Calculated properties

crystal  symmetry  system  theory  remark  result  expt.
Ba$_{2}$In$_{2}$O$_{5}$  No. 12  -  DFT (r2SCAN)  -  theoretical band gap 2.3 eV  Ba2In2O5 (Ima2): optical gap 2.94 eV (at an unstated temperature, by diffuse reflectance spectroscopy, on a polycrystal)
Ca$_{3}$Ni$_{2}$Ga$_{3}$  No. 12  (0 1 0) surface, 6.1 Å thick film  DFT-PBEsol  -  work function 3.6 eV  -
ScNiAlN  P4/nmm  (100) surface, 8.3 Å film  DFT (r2SCAN)  -  density of states within about 0.2 eV of the Fermi level 0.503 states/eV per atom  -
ordered PbS$_{0.25}$Se$_{0.75}$  No. 25  Se$_{\mathrm{i}}^{0}$, pure-element reservoirs, 32-atom supercell  PET-OMat-S (machine-learned potential)  doubtful: it includes the strain energy of another functional's geometry  formation energy 2.0 eV  -
HfCoGe  No. 62  (1 0 0) surface, 6.4 Å thick film  DFT (r2SCAN)  -  work function 4.7 eV  -
RuIrCuAl  P4mm  (110) surface, 6.1 Å film  DFT-PBEsol  -  density of states within about 0.2 eV of the Fermi level 1.024 states/eV per atom  -
TiMoCN  No. 186  S$_{\mathrm{N}}$, 1-in-8 replacement  hybrid DFT (HSE06)  -  density of states within about 0.4 eV of the Fermi level 0.220 states/eV per atom; spin polarisation near the Fermi level 11.12 %; net spin moment of the cell 9.253 μB; largest spin moment on one atom 0.566 μB  -
TiNi$_{7}$  No. 187  V$_{\mathrm{Ni}}^{0}$ (site 1 of 3), supercell of 24 atoms, under nickel-rich conditions  SevenNet-0 (machine-learned potential)  -  formation energy 1.5 eV  -
LaO2  P-1  (100) surface, 8.8 Å film  SevenNet-l3i5 (machine-learned potential)  -  surface energy 0.5 J/m²  -
Rb$_{3}$Mn$_{2}$Br$_{7}$  No. 139  (1 0 0) surface, 7.9 Å thick film  DFT (LDA)  not the ground state  ionization potential 3.9 eV  -
Hf$_{6}$GeAs$_{2}$  No. 189  (10$\bar{1}$0) surface, 12.4 Å thick film  PET-OMat-S (machine-learned potential)  -  surface energy 1.5 J/m²  -
Fe3Co4NiB4  Cmm2  neutral Fe-on-Co antisite (next to 4 B, 3 Co, 5 Fe and 3 Ni), 36-atom cell  DFT (r2SCAN)  -  density of states within about 0.4 eV of the Fermi level 0.546 states/eV per atom; spin polarisation near the Fermi level -54.15 %; net spin moment of the cell 39.32 μB; largest spin moment on one atom 2.626 μB  -
Sn$_{5}$Si$_{3}$C$_{4}$Ge$_{4}$  No. 8  -  mBEEF  doubtful: it includes the strain energy of another functional's geometry  formation energy 0.4 eV per atom  -
CoNiCu$_{2}$  No. 187  (11$\bar{2}$0) surface, 3.7 Å thick film  HISS  -  theoretical band gap 0.0 eV  -
Co$_{2}$P$_{2}$O$_{7}$  No. 14  (0 1 0) surface, 14.5 Å thick film  r²SCAN+rVV10  not the ground state  ionization potential 6.2 eV  -
Hf2WTiTe8  C2/m  -  PBEsol+DMFT  -  theoretical band gap 0.0 eV  -
Cs2P3  Fmmm  -  hybrid DFT (HSE06)  -  formation energy -0.5 eV per atom  -
Ta$_{2}$Co  No. 140  Ge$_{\mathrm{Co}}$, 1-in-8 replacement  DFT-PBEsol  -  density of states within about 0.4 eV of the Fermi level 0.929 states/eV per atom  -
MoIr$_{3}$Al$_{2}$  No. 123  (1 1 0) surface, 10.2 Å thick film  DFT (LDA)  -  density of states within about 0.2 eV of the Fermi level 0.654 states/eV per atom  -
PtNi$_{3}$Si$_{2}$  No. 99  Al$_{\mathrm{Si}}$ (next to 5 Ni and 4 Pt), 1-in-8 replacement  hybrid DFT (HSE06)  -  substitution energy -0.2 eV  -
K$_{2}$SnBr$_{4}$  No. 12  (1 0 0) surface, 12.4 Å thick film  r²SCAN+SOC  doubtful: it includes the strain energy of another functional's geometry  surface energy 0.1 J/m²  -
In$_{5}$AlP$_{5}$Sb  No. 156  V$_{\mathrm{Al}}^{0}$, 48-atom host supercell  mBEEF  doubtful: the moment doesn't fit the electron count, so bands are partly filled on this k-mesh  net spin moment of the cell 1.445 μB; largest spin moment on one atom 0.282 μB  -
CaPdBi  -  (110) film, about 7 Å thick, with La for the outermost Ca  HSE12  -  work function 3.7 eV  -
CsZnCd$_{3}$PAs$_{2}$  No. 69  -  DFT (r2SCAN)  -  volume 26 Å³ per atom  -
W3MoS5Te3  P3m1  Sb substituting for Te (site 1 of 3), 1 in 9  r²SCAN+rVV10  -  theoretical gap between filled and empty levels 0.000 eV  -
La$_{2}$CoCuC  No. 123  V$_{\mathrm{Co}}^{0}$, 30-atom host supercell  DFT-PBEsol  -  density of states within about 0.4 eV of the Fermi level 0.710 states/eV per atom  -
CaHgO2  P63/mmc  -  DFT (LDA)  -  mean electron effective mass 0.54 electron masses  -
Ti$_{5}$Sn$_{3}$O  No. 193  O$_{\mathrm{i}}^{0}$, pure-element reservoirs, 36-atom supercell  r²SCAN+D3(BJ)-ATM  doubtful: it includes the strain energy of another functional's geometry  formation energy -2.6 eV  -
KSrNb$_{2}$O$_{6}$F  No. 71  V$_{\mathrm{O}}^{0}$ (site 2 of 4), 44-atom host supercell  r²SCAN+rVV10  doubtful: the moment doesn't fit the electron count, so bands are partly filled on this k-mesh  net spin moment of the cell 1.778 μB; largest spin moment on one atom 0.168 μB  -
melilite-type Ba$_{2}$CuGe$_{2}$O$_{7}$  -  -  DFT-PBEsol  -  formation energy -2.1 eV per atom  -
Pb8Se3Te5  P2/m  Bi substituting for Te (site 1 of 3), 1 in 10  AM05  -  theoretical widest gap near the Fermi level 0.277 eV; theoretical gap between filled and empty levels 0.000 eV  -
Si$_{7}$C$_{5}$Ge$_{2}$  No. 119  -  DFT (LDA)  -  formation energy 0.1 eV per atom  -